DFT results

Cu6Hf2TiAs6 [P-31m]
functional: DFT-HSE06
calculated band gap: 0.0 eV

SrWNiAs<sub>2</sub> [No. 119]
functional: DFT-HSE06
calculated band gap: 0.0 eV

carbon diselenide (CSe<sub>2</sub>) [No. 136], at a pressure of 2 GPa
functional: DFT-r2SCAN
calculated band gap: 2.0 eV

C<sub>4</sub>H<sub>4</sub>O<sub>2</sub> [No. 4]
functional: HISS
calculated band gap: 5.7 eV

Heusler Ni<sub>2</sub>CuSn
functional: HSEsol
calculated band gap: 0.0 eV

AlAuB<sub>4</sub> [No. 191], at a pressure of 3 GPa
functional: WC+SOC
calculated band gap: 0.0 eV

MgAg<sub>2</sub>Sn [No. 123]
functional: HISS
calculated band gap: 0.0 eV

niobium(IV) sulfide (NbS<sub>2</sub>) [No. 187], at a pressure of 4 GPa
functional: HSE03
calculated band gap: 0.0 eV
experimental value: NbS2 (phase not stated) at ambient pressure: band gap = 0 eV (a metal, no gap)

C<sub>2</sub>Cl<sub>6</sub>Zn [No. 14], at a pressure of 2 GPa
functional: HSE06+D3
calculated band gap: 4.7 eV

Li8Zn [I4/mmm]
functional: DFT-r2SCAN
calculated band gap: 0.0 eV

MgGa2SiAs4 [Aem2]
functional: DFT-HSE06
calculated band gap: 1.1 eV

CuAg<sub>2</sub>VS<sub>3</sub>Se [No. 8]
functional: r2SCAN0
calculated band gap: 2.6 eV

RbErS<sub>2</sub> [No. 166]
functional: LDA (VWN)
calculated band gap: 0.0 eV

MgLi<sub>2</sub>SiS<sub>4</sub> [No. 1]
functional: DFT-HSE06
calculated band gap: 3.4 eV

TaPt3 [Pm-3m], +2% biaxial strain in the (110) plane, other dimensions held
functional: DFT-r2SCAN
calculated band gap: 0.0 eV

HfV<sub>5</sub>Cr<sub>2</sub> [No. 139]
functional: r2SCAN+rVV10
calculated band gap: 0.0 eV

NbPO5 [P4/nmm]
functional: DSH
calculated band gap: 6.4 eV

Li<sub>2</sub>InScSSe<sub>3</sub> [No. 1], cell parameters taken from Li<sub>2</sub>InAlSSe<sub>3</sub>
functional: PBE0
calculated band gap: 4.1 eV

Ba<sub>2</sub>SrRuSe<sub>6</sub> [No. 148]
functional: sX-LDA
calculated band gap: 0.0 eV

TaMoN<sub>2</sub> [No. 25], ordered Pmm2 structure with 50% unlike-atom pairs
functional: DFT-HSE06
calculated band gap: 0.0 eV

burnt lime (CaO)
functional: QSGW
calculated band gap: 7.5 eV
experimental value: band gap = 7.0 eV

Eu<sub>2</sub>Zn<sub>7</sub>Al [No. 115], +1% [110] uniaxial strain
functional: DFT-r2SCAN
calculated band gap: 0.0 eV

UAsSe [No. 139]
functional: DFT-HSE06
calculated band gap: 0.0 eV
experimental value: UAsSe (PbFCl type, P4/nmm): band gap = 0 eV (metallic, no gap)

LiAgIn<sub>2</sub>Se<sub>4</sub> [No. 82]
functional: DFT-HSE06
calculated band gap: 1.8 eV